First-principles data

r²SCAN predicts that YPtGa intermetallic (Pnma) has a closest Pt–Ga contact distance of 2.59 Å and a closest Y–Pt contact distance of 2.92 Å.
As measured, PtS (P42/mmc) has a volume of 18.36 Å³/atom (diffraction). r²SCAN gives cooperite (platinum(II) sulfide) a volume of 19 Å³/atom.
r2SCAN with HSE06 band edges predicts that a Mo-on-Y antisite in yttrium molybdate (P-42_1m) (in the growth regime where the defect forms most readily) has a formation energy at the VBM for charge state +3 of -4.60 eV, a formation energy at the VBM for charge state +2 of -3.38 eV, a formation energy at the VBM for charge state +1 of -1.39 eV, a formation energy at the VBM for charge state 0 of 2.36 eV and a formation energy at the VBM for charge state -1 of 7.16 eV.
r²SCAN predicts that the (110) surface plane of Sm3Tl5 intermetallic (Cmcm) (outermost layer Tl, subsurface Sm) has a work function of 3.8 eV.
r²SCAN gives substitutional Ge paired with substitutional C in diamond cubic silicon (Fd-3m) a lowest energy found at a separation of 3.85 Å relative to the nearest-neighbor pair (charge state 0) of -0.12 eV, a lowest energy found at a separation of 4.52 Å relative to the nearest-neighbor pair (charge state 0) of -0.09 eV and a lowest energy found at a separation of 5.45 Å relative to the nearest-neighbor pair (charge state 0) of -0.10 eV.
HSE06 predicts that a C dopant on a N site in Zn2VN3 (zinc vanadium nitride) (Cmc2_1) (Wyckoff position 4a (0, 0.35, 0.85)) has an ε(3+/2+) − E_v of 0.65 eV and an E_c − ε(3+/2+) of 1.70 eV.
r²SCAN predicts that the (0001) surface plane of V5Ge3 (vanadium germanide) (P6_3/mcm) (outermost layer half a plane of V, subsurface V3Ge3) has a work function of 3.9 eV.
r2SCAN with HSE06 band edges predicts that La on Ca's site in CaBi2HfO6 (R3) has a ZPL energy for hole capture by the -1 charge state of 2.97 eV, a relaxation energy for hole capture in charge state -1 of 0.88 eV, a mean phonon energy E_ph for capture of a hole by the -1 charge state of 43 meV, a lower-bound estimate of the Huang–Rhys parameter S for hole trapping in charge state -1 of 20.7, a classical barrier height E_b for nonradiative h⁺ capture at q = -1 of 1.25 eV and an emission peak energy for radiative hole capture in charge state -1 of 2.09 eV.